Calculated properties

alpha-MgCl2 (R-3m), +2% biaxial strain in the (0001) plane
functional: PET-OMat-S+D3(BJ) (machine-learned potential)
volume: 22.6 Å³ per atom
experiment: unstrained MgCl2 (R-3m): volume = 21.88 Å³/atom (diffraction)